First-principles data

* magnesioferrite (MgFe2O4): MACE-MPA-0 (machine-learned potential) (remark: not the ground state) volume 11.4 Å^3/atom; vs experiment: volume = 10.43 Å³/atom (diffraction)
* rhombohedral MgSiN2 (#160), (0001) plane strained biaxially by -1.5%: GGA-PBE volume 10.8 Å^3/atom
* trigonal CoCuIn3 (#156): GGA-PBE volume 18.8 Å^3/atom
* orthorhombic MnCoFe6 (#25), at p = 12 GPa: GGA-PBEsol volume 9.6 Å^3/atom
* trigonal K3NaCr2O8, at p = 4.5 GPa: PET-OMat-S (machine-learned potential) volume 14.8 Å^3/atom; vs experiment: K3NaCr2O8 (P-3m1) at ambient pressure: volume = 15.97 Å³/atom (diffraction)
* monoclinic Mg3Al2N4 (#15), (100) plane strained biaxially by +1%: SevenNet-0 (machine-learned potential) volume 11.2 Å^3/atom
* ZnSe (P63/mmc): LDA volume 17.8 Å^3/atom; vs experiment: ZnSe (F-43m): volume = 22.55 Å³/atom (diffraction)
* orthorhombic Sr2HfTiO6 (#38): GGA-PBE volume 13.4 Å^3/atom
* tetragonal HfTi3O8 (#111): SevenNet-0 (machine-learned potential) volume 10.3 Å^3/atom
* orthorhombic In4SnSiO10 (#38): GGA-PBEsol volume 13.2 Å^3/atom
* hexagonal FePtSb (#189), at p = 4 GPa: GGA-PBE volume 16.5 Å^3/atom
* cubic Cd3HgTe4 (#215), at p = 8 GPa: LDA volume 29.3 Å^3/atom
* wurtzite ZnO (P63mc): PBE+D4 volume 12.1 Å^3/atom; vs experiment: volume = 11.80 Å³/atom (diffraction)
* orthorhombic Au3PS4 (#31): GGA-PBEsol volume 20.9 Å^3/atom
* cubic PtNiSi (#216), at p = 10 GPa: GGA-PBEsol volume 13.6 Å^3/atom
* orthorhombic LiGaNb2O6 (#25), at p = 8 GPa: PET-OMat-S (machine-learned potential) volume 11.5 Å^3/atom
* monoclinic Co3Pd (#12), NM calculation: GGA-PBEsol volume 11.1 Å^3/atom
* rhombohedral InGa3P4 (#160), uniaxial [1-100] strain of +2.4%: GFN1-xTB (tight binding) volume 23.4 Å^3/atom
* ScIn2GaN4 (P3m1): PET-OMAD-S+D3(BJ) (machine-learned potential) volume 13.9 Å^3/atom
* orthorhombic Ca4ZrCr3O12 (#65): PBE+U volume 11.9 Å^3/atom
* Ti12BCSi4 (P-62m), +1.6% biaxial strain in the (0001) plane: SevenNet-l3i5 (machine-learned potential) volume 14.7 Å^3/atom
* tetragonal BiNbO4 (#119), at p = 5 GPa: GGA-PBE volume 15.6 Å^3/atom; vs experiment: BiNbO4 (P-1) at ambient pressure: volume = 13.55 Å³/atom (diffraction)
* rhombohedral MoRu (#166): GGA-PBE volume 14.8 Å^3/atom
* monoclinic AlIn2Ga3N6 (#8), uniaxial [100] strain of +0.5%: PET-OMAD-S (machine-learned potential) volume 12.6 Å^3/atom